DFT results

Within r²SCAN, Hf₂Mo₃Si₄ in #62 is found to have a V/N of 15.4 A^3/atom.
Within r²SCAN, Tl₂B₂Se₇ in #15 is found to have a V/N of 26.7 A^3/atom. Experimentally, Tl2B2Se7 (C2/c) has a volume of 25.43 Å³/atom (diffraction).
Mn₃(SeO₃)₄ in #2 was studied in r2SCAN+U+rVV10, where its V/N equals 13.9 A^3/atom.
ordered CuGa₀.₅Al₀.₅SeS in #5 was studied in r²SCAN, where its V/N equals 20.0 A^3/atom.
Within r²SCAN, ordered Cu₂Sn₀.₅Ge₀.₅ in #187 is found to have a V/N of 14.5 A^3/atom.
Within r2SCAN+rVV10, WO3 in R3c is found to have a V/N of 12.9 A^3/atom. Measurements on WO3 (P21/c) find a volume of 13.24 Å³/atom (diffraction).
cubic Laves phase YIr₂ was studied in GGA-PBEsol, where its V/N equals 17.5 A^3/atom. Experimentally, it has a volume of 17.58 Å³/atom (diffraction).
SrCd₂As₂ in #164 was studied in r²SCAN, where its V/N equals 25.9 A^3/atom.
Pb₂TeCl₂ in #62 was studied in r2SCAN+rVV10, where its V/N equals 31.4 A^3/atom.
Within r²SCAN, Pd₅TlP in #123 is found to have a V/N of 15.9 A^3/atom.
Within r²SCAN, SrSi₆N₈ in #44 is found to have a V/N of 11.7 A^3/atom. When it is measured, the volume is 11.64 Å³/atom (diffraction).
Within r²SCAN, Ti₄MoCo₃ in #123 is found to have a V/N of 14.0 A^3/atom.
AuSi in #74 was studied in r²SCAN, where its V/N equals 26.9 A^3/atom.
ZrRh₃₆Sn₂₃ in #146 was studied in r²SCAN, where its V/N equals 17.8 A^3/atom.
Within r²SCAN, SrRu₂B₂ in #139 is found to have a V/N of 16.8 A^3/atom.
ScNbC₂ in #166 was studied in r2SCAN+rVV10, where its V/N equals 11.7 A^3/atom.
Within r²SCAN, Ca₂H₃Br in #164 is found to have a V/N of 15.0 A^3/atom.
Al₆C₃N₂ in #166 was studied in r²SCAN, where its V/N equals 10.8 A^3/atom. In the lab, it shows a volume of 11.08 Å³/atom (diffraction).
Within r2SCAN+rVV10, SmGa₂ in #191 is found to have a V/N of 21.4 A^3/atom. In experiments on it, the volume is 21.66 Å³/atom (diffraction).
WCoSi in Pnma was studied in r²SCAN, where its V/N equals 12.4 A^3/atom.
Within r2SCAN+rVV10, Nb₅Mo in #12 is found to have a V/N of 17.4 A^3/atom.
Within r2SCAN+rVV10, Ba₂MgCu₂ in #166 is found to have a V/N of 33.5 A^3/atom.
Within r2SCAN+U, Li₃Ni₂SbO₆ in #12 is found to have a V/N of 9.3 A^3/atom. As measured, it has a volume of 9.40 Å³/atom (298 K, diffraction).
Within r²SCAN, Ti₁₀Si₃As₃ in #189 is found to have a V/N of 15.5 A^3/atom.
strontium orthostannate in #138 was studied in HSE, where its V/N equals 14.8 A^3/atom.
Sc₂NbCrC₃ in #63 was studied in r²SCAN, where its V/N equals 12.7 A^3/atom.
Within r2SCAN+rVV10, Y₆PdTe₂ in #62 is found to have a V/N of 28.2 A^3/atom.
Within GGA-PBEsol, orthorhombic CaMoO₃ is found to have a V/N of 11.6 A^3/atom. When it is measured, the volume is 11.84 Å³/atom (diffraction).
Within r²SCAN, MgZnSn in #216 is found to have a V/N of 21.6 A^3/atom.
Cs2HgF in C2/m was studied in r2SCAN+rVV10, where its V/N equals 38.5 A^3/atom.
Ba₂₄Cr₇TeO₄₈ in #8 was studied in r²SCAN, where its V/N equals 20.4 A^3/atom.
Within r²SCAN, Fe₂Co₅Si in #55 is found to have a V/N of 11.0 A^3/atom.